Calculated properties

- TaWTe4 [P-6m2]: rev-vdW-DF2 formation energy -0.2 eV per atom
- alpha-germanium nitride, (0001) in-plane biaxial strain of -1%: DFT (LDA) hole mass (harmonic mean over directions) 1.426 m_e
- VReS4, 2D sheet: WC electron affinity 4.5 eV
- Au [Fm-3m]: DFT-PBEsol density of states within about 0.2 eV of the Fermi level 0.284 states/eV per atom, mean Fermi velocity 13.35 10⁵ m/s, melting point 1078 K [experiment: melting point 1063 °C (bulk)]
- YAl3O6 [R3], +2.4% axial strain in the [0001] direction: DFT-r2SCAN mean electron effective mass 0.46 electron masses
- Nb5MoN6 [P-6m2], (0001) in-plane biaxial strain of -1%: DFT (LDA) calculated band gap 0.0 eV
- CaGaAl2As [P3m1], -3% uniaxial deformation along [0001], cell otherwise fixed: PET-OMAD-S (machine-learned potential) energy relative to the unstrained cell 4.729 meV/atom, uniaxial stress, positive in tension -2.421 GPa
- zincblende SiGe [F-43m], (001) in-plane biaxial strain of -2.25%: Tersoff (force field) volume 21 Å³ per atom
- MnFe2Pd3Ni6 [Pm]: MACE-MPA-0 (machine-learned potential) bulk modulus 180 GPa
- Mg2ZnO3 [P-3m1], (0001) plane strained biaxially by +2.4%, remaining dimensions unchanged: DFT (LDA) energy relative to the unstrained cell 13.86 meV/atom, mean in-plane stress, positive in tension 9.397 GPa
- YSc4InN6 [C2/m]: DFT-r2SCAN formation energy -1.8 eV per atom
- Y2FeCo3B4 [C222]: DFT-PBEsol density of states within about 0.2 eV of the Fermi level 0.422 states/eV per atom
- face-centered cubic strontium: r2SCAN+D4 calculated band gap 0.0 eV [experiment: band gap 0 eV (a metal, no gap)]
- In2AlGaSSe3 [P3m1], -1.6% axial strain in the [1-100] direction: PBE+D3(BJ) calculated band gap 0.7 eV
- ScBCO, 2D sheet: DFT-r2SCAN (remark: doubtful) electron affinity 4.0 eV
- Bi2Se [P-3m1], (0001) in-plane biaxial strain of -0.5%: GFN1-xTB (tight binding) (remark: doubtful: it relaxed to a cell whose proportions differ from the given one's by over 8%) volume 28 Å³ per atom